Computed values

compound; space group; case; expt.; theory; remark; result
GaAl2; P-3m1, trigonal; (0001)-plane biaxial strain: +2.4%; -; r²SCAN; doubtful; total energy per atom referenced to zero strain 5.302 meV atom⁻¹
BiNbTe4; P-6m2, hexagonal; -; -; LDA; -; mean atomic volume 28.3 Å³ per atom
ordered Al0.5In0.5CuO2; P-3m1, trigonal; -; -; GGA-PBE; -; "elastic stiffness coefficient c33 406.7 GPa; elastic stiffness coefficient c44 26.55 GPa; polycrystalline Poisson's ratio ν (Hill average) 0.347; longitudinal acoustic velocity (polycrystalline average) 5.952 km s⁻¹; transverse sound velocity vt of the polycrystalline aggregate 2.879 km s⁻¹; Debye temperature from elastic constants 418.6 K"
Ba2SrHf3O9; Cmmm, orthorhombic; -; -; GGA-PBEsol; doubtful; direction-averaged hole mass mh (harmonic mean) 1.199 mₑ
PtNi5Ge2Si4; Pm; -; -; MACE-MPA-0 (machine-learned potential); -; bulk modulus K 163 GPa
Ge2WCrTe6; -; 2D form; -; GGA-PBEsol; -; "density of states within about 0.2 eV of the Fermi energy 0.758 states/eV per atom; spin polarization around the Fermi energy -4.98 %; highest spin magnetic moment among all atomic sites 2.729 μ_B"
HfTiC; R3m, rhombohedral; -; -; GGA-PBE; -; mean atomic volume 14.8 Å³ per atom
GaAlNP; P3m1; at 6 GPa; -; GGA-PBEsol; without LO-TO splitting; highest-frequency Γ mode without LO–TO splitting 716 1/cm
In7P5As2; Imm2, orthorhombic; Imm2-type order, 48% pairs of dissimilar atoms; -; PBE+D3; -; calculated electronic band gap 0.26 eV
InGa3N3As; P3m1, trigonal; -; -; GGA-PBEsol; -; mean atomic volume 14.9 Å³ per atom
Zr5C2N3; C2/m, monoclinic; uniaxial [100] strain of -0.75%; -; SevenNet-0 (machine-learned potential); -; "total energy per atom referenced to zero strain 0.713 meV atom⁻¹; σ_uniaxial (tensile > 0) -2.401 GPa"
Pt; -; -; volume = 15.09 Å³/atom (diffraction); GFN1-xTB (tight binding); -; mean atomic volume 17.3 Å³ per atom
SrLa2FeO6; R-3, rhombohedral; -; -; PET-OMat-S (machine-learned potential); without LO-TO splitting; highest-frequency Γ mode without LO–TO splitting 490 1/cm
KCdBi; P4/nmm; -; -; r²SCAN; -; "elastic stiffness coefficient c44 8.45 GPa; polycrystalline Poisson's ratio ν (Hill average) 0.280; longitudinal acoustic velocity (polycrystalline average) 2.516 km s⁻¹; transverse sound velocity vt of the polycrystalline aggregate 1.391 km s⁻¹; Debye temperature from elastic constants 142.4 K"
Mn2FePtZn4; Pmmm, orthorhombic; -; -; PET-OMat-S (machine-learned potential); -; "GH 54.01 GPa; VRH Young's modulus 140.6 GPa; polycrystalline Poisson's ratio ν (Hill average) 0.301; longitudinal acoustic velocity (polycrystalline average) 4.510 km s⁻¹; transverse sound velocity vt of the polycrystalline aggregate 2.404 km s⁻¹; Debye temperature from elastic constants 333.2 K"
Ba2Si; Fm-3m, cubic; -; -; BLYP+D3(BJ); -; mean atomic volume 41.8 Å³ per atom
MgIn2H8; P-3m1, trigonal; -; -; rev-vdW-DF2; -; mean atomic volume 14.7 Å³ per atom
RhNi3Al4; P4/mmm, tetragonal; -; -; MS2; doubtful: it includes the strain energy of another functional's geometry; enthalpy of formation -0.73 eV per atom
orthorhombic LaTaO4; -; (001)-plane biaxial strain: -1.5%; -; PET-MAD-S 1.6 (machine-learned potential); -; "total energy per atom referenced to zero strain 3.953 meV atom⁻¹; mean biaxial stress (tension positive) -3.141 GPa"
Bi2Te2Se; -; 2D form; -; SCAN; -; CBM effective mass 0.10 mₑ
Cu2SnSiO6; R3; -; -; GGA-PBEsol; -; "theoretical density 6.109 g cm⁻³; average nearest-neighbor distance 1.877 Å; unit-cell parameter a 5.068 Å; c lattice constant 13.56 Å; average distance from the Cu site to its 6 nearest neighbors 2.123 Å"
HfMn6Sn6; P6/mmm, hexagonal; ferromagnetic; -; GGA-PBE; -; mean atomic volume 17.4 Å³ per atom
ordered ZnS0.2Se0.4Te0.4; Imm2, orthorhombic; -; -; PET-OMAD-S+D3(BJ) (machine-learned potential); -; mean atomic volume 23.1 Å³ per atom
rock-salt LaS; Fm-3m; -; formation enthalpy = -455 kJ/mol (298 K, thermochemical tables); PET-MAD-S 1.6 (machine-learned potential); -; enthalpy of formation -2.45 eV per atom
WMoCSi; P3m1, trigonal; -; -; GGA-PBEsol; -; mean atomic volume 12.4 Å³ per atom
P-AuBr; -; (001)-plane biaxial strain: -1.6%; -; PBE+D3(BJ); -; calculated electronic band gap 1.44 eV
YSc2In2N5; Imm2, orthorhombic; -; -; r²SCAN; doubtful; direction-averaged hole mass mh (harmonic mean) 0.443 mₑ
Sn2Si3; Imm2; -; -; r²SCAN; doubtful; density of states within about 0.2 eV of the Fermi energy 0.051 states/eV per atom
ordered Ta0.75Nb0.25Co2; R3m, rhombohedral; NM calculation; -; GGA-PBE; -; density of states within about 0.4 eV of the Fermi energy 1.431 states/eV per atom
RbBiO3; Pm-3m, cubic; -; -; PW91; without LO-TO splitting; highest-frequency Γ mode without LO–TO splitting 461 1/cm
AuBiAsBr; R3m; -; -; PET-OMAD-S+D3(BJ) (machine-learned potential); -; mean atomic volume 28.9 Å³ per atom
AuSi4; Ccce, orthorhombic; 5 GPa; -; r2SCAN+SOC; -; density of states at the Fermi level 0.378 states/eV per atom